Simulation summary

## RuFeTe4 (P2/m, no. 10), -1% uniaxial strain along [010]
LDA results
atomic volume: 20.9 Å3/atom

## Cu2ZnSnS4 (I-4, no. 82), +1% uniaxial strain along [001]
PET-OMat-S (machine-learned potential) results
E(ε) − E(0): 0.299 meV/atom
uniaxial tensile stress (negative in compression): 0.481 GPa

## Mo3Co (P4/mmm, no. 123)
EAM (force field) results
bulk modulus K: 200 GPa

## Cs2PtBr6 (Fm-3m, no. 225)
PBE results
remark: without LO-TO splitting
maximum zone-center phonon frequency (no LO-TO splitting): 218 cm⁻¹

## ordered Na0.5Li0.5Ta0.5Nb0.5O3 (C2, no. 5), +2% biaxial strain in the (100) plane, other dimensions held
PBE results
average nearest-neighbor distance ⟨dNN⟩: 2.010 Å
shortest bond length from Na to its first coordination sphere: 2.381 Å
longest Na bond length in the first coordination shell: 2.501 Å

## MoVS3Se (P3m1, no. 156), +1.5% uniaxial strain along [1-100], other dimensions held
PBE+D3(BJ) results
average nearest-neighbor distance ⟨dNN⟩: 2.395 Å
shortest bond length from Se to its first coordination sphere: 2.484 Å
longest Se bond length in the first coordination shell: 2.493 Å

## VSnS2Se2 (P3m1, no. 156), +2.25% biaxial strain in the (0001) plane
rev-vdW-DF2 results
calculated Eg: 0.00 eV

## WZ AlAs, on the lattice of GaAs
PBE results
wavenumber of the lowest-lying optical phonon at the Brillouin zone centre (negative if imaginary): 72.38 cm⁻¹

## WSiC2 (P3m1), +2.25% biaxial strain in the (0001) plane
PET-OMat-S (machine-learned potential) results
wavenumber of the lowest-lying optical phonon at the Brillouin zone centre (negative if imaginary): 132.6 cm⁻¹

## rutile RuO2
r²SCAN results
atomic volume: 10.4 Å3/atom
lab value: volume 10.45 Å³/atom (diffraction)

## ordered W0.5Mo0.5O3 (Amm2, no. 38), at 6 GPa
MACE-MPA-0 (machine-learned potential) results
atomic volume: 14.0 Å3/atom

## SiC (P-6m2, no. 187)
r²SCAN results
density of states within about 0.2 eV of the Fermi energy: 0.270 states/eV per atom
average Fermi velocity: 11.41 10⁵ m/s